Computed values

1. Na3S2Se2V (Fmm2): PBEsol+DMFT theoretical energy band gap 0.93 eV
2. AgBa2O4 (I4/mmm): r2SCAN+D4 atomic volume 16.0 Å³ per atom
3. Al3PtRu2 (Cmmm), at a pressure of 1.5 GPa: MS-B86bl electronic density of states near the Fermi level (within about 0.2 eV) 0.239 states/eV per atom
4. Pb4Se2TeS (Cm): GAM formation energy per atom -0.41 eV/atom
5. FeCo2Ga (Fm-3m), +0.75% uniaxial strain along [111]: CHGNet 0.3.0 (machine-learned potential) atomic volume 11.7 Å³ per atom; vs lab value: unstrained FeCo2Ga (Fm-3m): volume 11.80 Å³/atom (diffraction)
6. SiTaZr (I4/mmm), +1.5% shear, axes [001] and [100]: PET-MAD-S 1.6 (machine-learned potential) (remark: without LO-TO splitting) highest optical phonon frequency at Γ 329 1/cm
7. IrPtSi (P4/nmm): DFT-PBEsol formation energy per atom -0.48 eV/atom
8. RbRhS2 (R-3m): PBEsol+DMFT theoretical energy band gap 1.33 eV
9. CaNi3Sc2 (P4/mmm): PET-OMat-S (machine-learned potential) compression modulus 77 GPa
10. AlInTe2 (Cm): hybrid DFT (HSE06) mean separation ⟨d⟩ between aluminum and its 4 closest neighbors 2.630 angstrom
11. SiC (silicon carbide) (Imm2): MEAM (force field) (remark: without LO-TO splitting) highest optical phonon frequency at Γ 1181 1/cm; vs lab value: SiC (3-layer polytype, F-43m): highest zone-centre phonon 795 cm⁻¹ (Raman)
12. AlAuBaGa2 (I-4m2): DFT (r2SCAN) atomic volume 22.5 Å³ per atom